DFT results

* Zr$_4$GaSiC$_2$ (P-6m2, no. 187): PBEsol formation energy -0.83 eV per atom
* Pb5Au2O8 (I4/mmm): HSE12s calculated smallest direct gap 0.729 eV
* gamma-InSe (R3m, no. 160): r2SCAN+D3(BJ) volume 29.6 Å³ per atom
* open-framework Si (Si24) (Cmcm), +0.8% uniaxial strain along [010]: GFN1-xTB (tight binding) volume 23.8 Å³ per atom; vs expt.: unstrained Si (Fd-3m): volume 20.02 Å³/atom (300 K, diffraction)
* CaMgS$_2$O$_8$ (R-3, no. 148): PBE0+SOC calculated smallest direct gap 9.010 eV
* CaInO$_2$I (C2/m, no. 12): revM11 calculated band gap 7.69 eV
* rocksalt ZrC, +3% biaxial strain in the (110) plane: WC calculated band gap 0.00 eV
* Mn8B3C (P422): MACE-MPA-0 (machine-learned potential) lowest optical phonon at the zone centre (negative if imaginary) -271.6 cm⁻¹